At the DFT-HSE06 level, TaNiCuAl in F-43m shows a formation energy of -0.28 eV/atom.
According to PET-MAD-S 1.6 (machine-learned potential), Mg3Te2S in Cc (-1.5% biaxial strain in the (001) plane) has a volume of 29.0 Å³/atom.
According to DFT-HSE06, InAl4Sb4P in No. 8 has a volume of 28.3 Å³/atom.
According to DFT-r2SCAN, MgCdAg2 in No. 225 has a volume of 18.3 Å³/atom. Experiment gives it a volume of 18.29 Å³/atom (diffraction).
According to DFT-HSE06, InGaAl2N3As in Cm has a calculated smallest direct gap of 1.399 eV.
According to DFT-HSE06, CsLaZnTe3 in No. 63 has a calculated band gap of 2.34 eV. When CsLaZnTe3 (Cmcm) is measured, the band gap is 2.12 eV (orthorhombic, approximate).
According to HSE03, Cd2SnSSe2 in No. 156 has a calculated band gap of 1.34 eV.
At the DFT-r2SCAN level, YCuC2 in No. 38 shows a density of states within about 0.2 eV of the Fermi level of 0.206 states/eV per atom, a mean Fermi velocity of 5.542 10⁵ m/s, a Drude plasma energy (mean over directions) of 3.898 eV and a resistivity times mean free path, ρλ (mean over directions) of 20.21 10⁻¹⁶ Ω m².
According to DFT (LDA), SnBi4S7 in No. 164 (-1.2% axial strain in the [11-20] direction) has a calculated smallest direct gap of 0.564 eV.
At the DFT-HSE06 level, Mg2Bi2S4BrCl in No. 8 shows a bulk modulus of 35 GPa.
At the rev-vdW-DF2 level, CoB in No. 62 shows a density of states within about 0.2 eV of the Fermi level of 0.217 states/eV per atom.
At the DFT-r2SCAN level, Pb2MgSn3Se6 in C2/m (remark: without LO-TO splitting) shows a highest zone-center phonon frequency of 263 cm-1.
According to MS0, SrNi2Si2 in No. 139 has a density of states within about 0.2 eV of the Fermi level of 0.568 states/eV per atom.
According to MACE-MPA-0 (machine-learned potential), KTlCu2Br4 in No. 23 has a volume of 34.2 Å³/atom.
At the r²SCAN+D3(BJ)-ATM level, Ba2BiNbO6 in No. 148 (-2% (0001) biaxial strain) shows a calculated smallest direct gap of 2.382 eV. In the lab, Ba2BiNbO6 (double perovskite, R-3) shows a smallest direct gap of 3.24 eV (film, UV-vis transmission and reflection).
At the DFT-PBEsol level, CsLiMgO2 in C2/m (remark: without LO-TO splitting) shows a highest zone-center phonon frequency of 578 cm-1.
At the EAM (force field) level, fluorite-type PtAl2 shows a lowest optical phonon at the zone centre (negative if imaginary) of 214.8 cm⁻¹.
According to DFT-r2SCAN, BaRh3B2 in P6/mmm (+2% biaxial strain in the (0001) plane, other dimensions held) has a density of states within about 0.2 eV of the Fermi level of 0.281 states/eV per atom, an energy relative to the unstrained cell of 14.72 meV/atom and a mean in-plane stress, positive in tension of 8.062 GPa.
At the DFT-PBEsol level, ZnAl2O4 spinel (-0.5% (001) biaxial strain) shows a lowest optical phonon at the zone centre (negative if imaginary) of 189.4 cm⁻¹, a mean lattice thermal conductivity at 300 K of 29.97 W/(m K), a lattice thermal conductivity across the c axis at 300 K of 29.85 W/(m K), a lattice thermal conductivity along the c axis at 300 K of 30.22 W/(m K) and a mean lattice thermal conductivity at 300 K with a single isotope of each element of 30.83 W/(m K). When unstrained ZnAl2O4 (Fd-3m) is measured, the thermal conductivity is 27.3 W/(m K) (ceramic, 97.0% dense, xenon flash).
According to DFT-PBEsol, RbAsS2 in No. 9 (+1% (010) biaxial strain) has a static dielectric constant of 8.0.
According to DFT-HSE06, InP in P63/mmc (at 2 GPa) has a lowest optical phonon at the zone centre (negative if imaginary) of 72.33 cm⁻¹.
According to DFT-HSE06, TiMo2Si2C5 in No. 160 has a formation energy of 0.11 eV/atom.
At the DFT-PBEsol level, ScLa2Y in No. 119 shows a calculated band gap of 0.00 eV.
At the r²SCAN+D3(BJ) level, SbScSeSTe in No. 8 shows a formation energy of -1.07 eV/atom.